DFT results

compound	symmetry	system	theory	remark	calculated bandgap [eV]	experimental value
La3NbO7	Pnma	+2.4% biaxial strain in the (100) plane, other dimensions held	HSE06	-	4.54	unstrained La3NbO7 (phase not stated): band gap 3.9 eV (powder)
Ti2VPtN	P4/mmm, #123	-	OFR2	-	0.00	-
W3MoO12	I4mm	at 6 GPa	r²SCAN	-	0.71	-
Mg2Y3Al	P-3m1	on the lattice of Mg2Y3In	HSE12s	-	0.00	-
NpNi2Si2	I4/mmm, #139	-	HSE12	not the ground state	0.00	-
NaLuSe2	R-3m, #166	-	HSEsol	-	2.64	-
ScPt2Au	P4/mmm, #123	-	LAK	-	0.00	-
C28H26Ge2	P-1	-	rVV10	-	0.81	-
MgHgSe2	Cm	-	HLE17	-	0.99	-
CaSn2Bi2	R-3m	-3% biaxial strain in the (10-10) plane, other dimensions held	HSE06	-	0.00	-
BaEu2Cu6Al3	C2/m, #12	+3.6% biaxial strain in the (010) plane, other dimensions held	HSE06	-	0.00	-
3R-tantalum carbosulfide	R-3m, #166	-	HSE06+D3(BJ)	-	0.00	-
germania	P21/c, #14	on the lattice of TiO2	evGW@r2SCAN	-	3.95	unstrained GeO2 (rutile, P42/mnm): band gap 4.68 eV (10 K, optical absorption)
Pd5NiGe4	Pm, #6	-0.75% uniaxial strain along [100]	HSE06	-	0.00	-
Nb3Ni2	P63/mmc, #194	+1.12% shear strain between [11-20] and [0001]	HSE06	-	0.00	-
C4H12Ag2N4O8Pt	P21/c, #14	at 1.5 GPa	HSE06+D3	-	2.68	-
Rb2PdS2	Cmc21, #36	-	DD-RSH-CAM	-	3.13	-
xenon	Fm-3m, #225	-	DD-PBE0	-	10.12	Xe (solid): band gap 9.28 eV (Wannier exciton series limit, exciton absorption spectra)
YMnOTe2	C2/m, #12	-	PBEsol	-	0.00	-
sulphur	R-3, #148	at 1.5 GPa	LC-ωPBE	-	8.47	S (Fddd) at ambient pressure: band gap 2.65 eV (direct)
RbTlZn2Bi2	P-3m1, #164	-	HSE06	-	0.00	-
NaAgSe	Cmme, #67	-	HSE06	-	2.85	-
Sn3Cl8	P21/c	-	CAM-B3LYP	-	5.47	-
PdPtB	Fdd2, #43	-	HSE06	-	0.00	-